| compound | space group | functional | remark | highest-frequency Γ mode without LO–TO splitting [cm^-1] | experiment |
|---|---|---|---|---|---|
| As2Te2O9 | Cc | r2SCAN | without LO-TO splitting | 899 | - |
| Nb1 O5 W1 | C2/c, monoclinic | r2SCAN+U | has imaginary modes; without LO-TO splitting | 940 | - |
| Cr3 In1 Te8 V1 | R3m, rhombohedral | r2SCAN+rVV10 | has imaginary modes; without LO-TO splitting | 236 | - |
| ordered Sn0.8Ge0.2Se | I4, tetragonal | r2SCAN+rVV10 | has imaginary modes; without LO-TO splitting | 159 | - |
| Ca3 O4 Zn1 | Cmmm, orthorhombic | r2SCAN | has imaginary modes; without LO-TO splitting | 527 | - |
| Co1 La4 Mg1 | F-43m, cubic | r2SCAN | has imaginary modes; without LO-TO splitting | 255 | - |
| O6 Sr2 Y1 Zr1 | P2_1/c, monoclinic | r2SCAN | without LO-TO splitting | 700 | - |
| Cu2 S5 Sr2 U1 | C2/m, monoclinic | r2SCAN | without LO-TO splitting | 340 | - |
| LaOS | Cmce | r2SCAN | without LO-TO splitting | 503 | highest zone-centre phonon = 498 cm⁻¹ (powder, Raman) |
| Mn1 Se4 Ti1 V1 | Cm, monoclinic | r2SCAN | without LO-TO splitting | 313 | - |
| Fe3 O14 P4 Sr1 | P2_1/c, monoclinic | r2SCAN+U | without LO-TO splitting | 1212 | - |
| O4 Sc4 Se4 Ti1 | C2/m, monoclinic | r2SCAN | has imaginary modes; without LO-TO splitting | 617 | - |